{"formula": "Bi₂MnTe₄", "sg": "#166", "xc": "PBEsol, harmonic, on the crystal relaxed again in that", "remark": "without LO-TO splitting", "highest zone-center phonon [cm-1]": 152}
{"formula": "orthorhombic I", "sg": "Cmce", "xc": "PBE+D3", "lattice constant a [Å]": 7.347, "lattice constant b [Å]": 4.484, "lattice constant c [Å]": 9.647, "measured": "a = 7.27, b = 4.79, c = 9.793 Å (diffraction, on the paper's own axes)"}
{"formula": "hetaerolite (ZnMn₂O₄)", "xc": "PBE+D3", "remark": "the highest polar mode's", "TO phonon at Γ [cm⁻¹]": 588}
{"formula": "BaTi₄O₉", "sg": "#59", "xc": "LDA", "lattice constant a [Å]": 3.738, "lattice constant b [Å]": 14.369, "lattice constant c [Å]": 6.230, "measured": "a = 3.797, b = 14.532, c = 6.294 Å (X-ray powder diffraction, on the paper's own axes)"}
{"formula": "cubic Ag₃PO₄", "xc": "r²SCAN+D3", "formation energy [eV/atom]": -1.23, "measured": "formation enthalpy = -990 kJ/mol (cubic, 298 K)"}
{"formula": "K2Ca(CO3)2", "sg": "R-3m", "xc": "SCAN", "volume [Å³/atom]": 13.5, "measured": "volume = 13.76 Å³/atom (diffraction)"}
{"formula": "Ba₂GaSe₄", "sg": "#14", "xc": "HSE06+D3", "volume [Å³/atom]": 29.1}
{"formula": "wurtzite GaN", "sg": "P63mc", "case": "on the r2SCAN structure", "xc": "r²SCAN0", "calculated least direct gap [eV]": 4.18, "measured": "band gap = 3.3 eV (298 K)"}
{"formula": "LiGdF₄", "sg": "#88", "xc": "HSE06", "remark": "in its own antiferromagnetic order", "magnetic moment [μB/atom]": 0.00}
{"formula": "TlHgCl₃", "sg": "#62", "xc": "PBE+D3", "remark": "D3 may have made this false", "lattice constant a [Å]": 9.201, "lattice constant b [Å]": 4.342, "lattice constant c [Å]": 14.141, "measured": "a = 9.16, b = 4.355, c = 14.04 Å (powder X-ray diffraction, on the paper's own axes)"}
{"formula": "CsTa₃O₆(SeO₃)₂", "sg": "#164", "xc": "LDA", "volume [Å³/atom]": 14.9, "measured": "volume = 15.47 Å³/atom (293 K, diffraction)"}
{"formula": "alpha-BiTaO₄", "xc": "PBE", "calculated least direct gap [eV]": 3.07, "measured": "BiTaO4 (P-1): band gap = 3.06 eV (powder, UV-vis diffuse reflectance)"}